First-principles data

HSE06@PBE run on WMo3S7Se [P3m1] finished: calculated lowest direct bandgap = 1.738 eV
r²SCAN run on lanthanum(III) oxide (La2O3) [P-4m2] finished: cell volume per atom = 18.6 A^3/atom [experiment: La2O3 (Ia-3): volume = 18.62 Å³/atom (diffraction)]
r²SCAN run on Ga2NP [P3m1], -3% biaxial strain in the (0001) plane finished: electronic DOS in a window of about ±0.2 eV centered on the Fermi energy = 0.083 states/eV per atom
r²SCAN run on CuPt-ordered InGaSb2 [R3m], -0.75% biaxial strain in the (0001) plane finished: strain energy = 1.250 meV/atom, avg. in-plane stress (+ = tension) = -0.818 GPa
rev-vdW-DF2 run on ZrSn2S6 [C2/m], -2.25% biaxial strain in the (001) plane finished: cell volume per atom = 22.3 A^3/atom
RPBE run on BaPbZr2O6 [I-42m] (remark: doubtful) finished: me* = 0.49 m0
rSCAN run on Tl3AsO3 [R3m] finished: me* = 0.63 m0
HSE06 run on SiGe [R-3m], +3% biaxial strain in the (10-10) plane (remark: doubtful: the step to a band edge, which was taken from another method's bands, may not hold here) finished: calculated lowest direct bandgap = 0.673 eV
PBE run on inverse perovskite Sc3InN (remark: doubtful) finished: DOS at EF = 0.495 states/eV per atom
rev-vdW-DF2 run on Ge2As2Te5 [P-3m1], +1.6% biaxial strain in the (0001) plane finished: cell volume per atom = 28.0 A^3/atom
HSE06@PBE run on MgZn2Se3 [Imm2], +4.5% uniaxial strain along [001], other dimensions held finished: calculated electronic band gap = 2.41 eV
SevenNet-0 (machine-learned potential) run on TiPdGe [P-62m], -1.5% biaxial strain in the (0001) plane, other dimensions held finished: strain energy = 6.400 meV/atom, avg. in-plane stress (+ = tension) = -4.430 GPa
r²SCAN run on InAl2Sb3 [P1], +4.5% uniaxial strain along [001] finished: me* = 0.16 m0
PET-OMat-S+D3(BJ) (machine-learned potential) run on dibismuth tritelluride (Bi2Te3) [R-3m] finished: G_VRH = 17.74 GPa, E_Hill = 46.57 GPa, stiffness matrix element C11 = 66.84 GPa, stiffness matrix element C12 = 24.53 GPa, stiffness matrix element C13 = 33.88 GPa, stiffness matrix element C33 = 54.26 GPa [experiment: shear modulus = 18 GPa (polycrystal, 300 K, resonant ultrasound), Young's modulus = 47 GPa (polycrystal, 300 K, resonant ultrasound), C11 = 68.47 GPa (single crystal, 300 K), C12 = 21.77 GPa (single crystal, 300 K), C13 = 27 GPa (280 K, ultrasound), C33 = 47.68 GPa (single crystal, 300 K)]
SCAN run on RuIrGe [P63/mmc] finished: electronic DOS in a window of about ±0.2 eV centered on the Fermi energy = 0.625 states/eV per atom
PBEsol run on Ta3VO10 [Pm] finished: lattice constant a = 6.146 angstrom, b-axis length = 3.724 angstrom, lattice parameter c = 7.187 angstrom, theoretical density = 7.617 g/cm^3, mean nearest-neighbor separation = 1.893 angstrom, angle β between the conventional lattice vectors a and c = 92.53 degrees
SevenNet-0 (machine-learned potential) run on Hf6TaNbC8 [C2/m], -4.5% biaxial strain in the (001) plane finished: strain energy = 73.46 meV/atom, avg. in-plane stress (+ = tension) = -22.31 GPa
SevenNet-l3i5 (machine-learned potential) run on HfTaW4 [F-43m] finished: vL (polycrystal) = 4.431 km s⁻¹, S-wave velocity of the polycrystalline material = 1.984 km s⁻¹, Debye temperature from elastic wave velocities = 254.2 K
PBE+U run on Sr2MnVO5 [Ima2] finished: heat of formation = -2.72 eV/atom
PET-OMat-S (machine-learned potential) run on Ti4GaC2Bi [P-6m2], +0.75% uniaxial strain along [0001] finished: cell volume per atom = 15.1 A^3/atom
PBE run on GdCuAl [P63/mmc] finished: heat of formation = -0.36 eV/atom
optB86b-vdW run on ThPt2Si2 [P4/nmm] finished: cell volume per atom = 17.9 A^3/atom
PBEsol run on Ga5Al3P4As4 [R3m], +2% biaxial strain in the (10-10) plane finished: cell volume per atom = 22.1 A^3/atom
HSE06@PBE run on CuPt-ordered Ga2PAs [R3m], +0.5% uniaxial strain along [11-20] finished: calculated electronic band gap = 1.47 eV [experiment: unstrained Ga2PAs (alloy, F-43m): band gap = 2.0 eV (300 K)]
MACE-MPA-0 (machine-learned potential) run on AuCu3As2 [P-4m2] finished: heat of formation = 0.09 eV/atom
GFN1-xTB (tight binding) run on Sn3Si5 [P3m1] finished: lowest ω_opt(Γ) (< 0 if imaginary) = 31.67 cm-1
SevenNet-0 (machine-learned potential) run on cubic aluminium antimonide finished: cell volume per atom = 30.2 A^3/atom [experiment: volume = 28.86 Å³/atom (diffraction)]
PBE run on MgZnO2 [P3m1], -1.5% biaxial strain in the (11-20) plane finished: lattice constant a = 3.276 angstrom, lattice parameter c = 5.130 angstrom, theoretical density = 4.175 g/cm^3, mean nearest-neighbor separation = 1.986 angstrom, shortest O nearest-neighbour distance = 1.975 angstrom, longest O–X distance (X = first-shell neighbor) = 2.002 angstrom
LDA run on IrO2 [P42/mnm], +1% uniaxial strain along [001] finished: electronic DOS in a window of about ±0.2 eV centered on the Fermi energy = 0.448 states/eV per atom, strain energy = 1.900 meV/atom, axial stress under uniaxial loading (tensile positive) = 5.964 GPa
LDA run on Ta3MoSe8, two-dimensional crystal finished: heat of formation = -0.72 eV/atom
PBEsol run on Ag3Cu3Sn2 [Pmm2], +1.5% biaxial strain in the (100) plane finished: cell volume per atom = 16.5 A^3/atom
MS2 run on CsCo2As2 [I4/mmm] finished: electronic DOS in a window of about ±0.2 eV centered on the Fermi energy = 0.337 states/eV per atom